Calculated properties

| Compound | Symmetry | System | Method | Remark | Result | measured |
|---|---|---|---|---|---|---|
| GaS | R-3m | - | PBE+D3(BJ) | - | shear modulus (VRH average) 21.49 GPa; polycrystalline Young's modulus (Hill) 53.60 GPa; C11 106.0 GPa; C12 30.42 GPa; C13 11.48 GPa | - |
| ordered ZnS$_{0.25}$Se$_{0.25}$Te$_{0.5}$ | P3m1 | - | DFT (r2SCAN) | - | unit cell dimension a 4.119 Å; c-axis length 13.50 Å; calculated density 5.255 g cm⁻³; average nearest-neighbor distance ⟨d$_{NN}$⟩ 2.474 Å | - |
| ordered Hf$_{0.5}$Ti$_{0.5}$F$_{4}$ | P2 | - | DFT (LDA) | - | calculated bandgap energy 4.65 eV | - |
| ordered Cd$_{0.5}$Zn$_{0.5}$S$_{0.5}$Se$_{0.5}$ | Pmm2 | -1.6% axial strain in the [001] direction | DFT-PBE | - | strain energy 0.814 meV per atom; uniaxial stress (tension positive) -0.586 GPa | - |
| Mg2CuGeO4 | Cm | - | DFT (LDA) | - | DOS within ~0.2 eV of E$_{F}$ 0.323 states/eV per atom | - |
| tetragonal Ruddlesden-Popper Hf$_{2}$O$_{7}$Sr$_{3}$ | I4/mmm | under an applied pressure of 1.5 GPa | DFT-PBEsol | - | calculated E$_{g}$ (direct) 3.873 eV | - |
| MgO | F-43m | - | GW (G0W0 from PBE) | - | calculated bandgap energy 5.61 eV | MgO (Fm-3m): band gap 7.8 eV (direct) |
| Fe$_{3}$Zn | Pm-3m | constrained to the Fe$_{3}$Ag lattice | DFT-PBEsol | - | DOS within ~0.2 eV of E$_{F}$ 0.767 states/eV per atom; avg. Fermi velocity v$_{F}$ 2.787 10⁵ m/s; spin polarization near the Fermi level -55.26 %; shear modulus (VRH average) 44.37 GPa; polycrystalline Young's modulus (Hill) 118.3 GPa; C11 134.8 GPa | - |
| FeNiPdPt | Pmmm | (001)-plane biaxial strain: -3.6% | DFT-PBE | doubtful | strain energy 33.09 meV per atom | - |
| cubic CdS | F-43m | - | hybrid DFT (HSE06) | - | calculated bandgap energy 1.96 eV | band gap 2.4 eV (sphalerite) |
| Cu | Fm-3m | - | DFT-PBE | - | atomic volume 11.8 Å³ per atom | volume 11.81 Å³/atom (diffraction) |
| HfMoN$_{2}$ | P-6m2 | - | PET-OMat-S (machine-learned potential) | - | B$_{0}$ 250 GPa | - |
| Ba$_{3}$Lu$_{2}$S$_{6}$ | I4/mmm | - | PET-OMAD-S (machine-learned potential) | - | ΔH$_{f}$ -1.99 eV atom⁻¹ | - |
| ordered SrHf$_{0.5}$Zr$_{0.5}$O$_{3}$ | P4/mbm | (001)-plane biaxial strain: +1.2% | PET-OMAD-S (machine-learned potential) | - | strain energy 3.458 meV per atom; mean in-plane stress (negative in compression) 3.345 GPa | - |
| LaPt2Si | R-3m | on the lattice of LaNi2Si | DFT-PBE | - | calculated bandgap energy 0.00 eV | - |
| CdSc2SnO6 | P-6m2 | - | MACE-MPA-0 (machine-learned potential) | - | B$_{0}$ 111 GPa | - |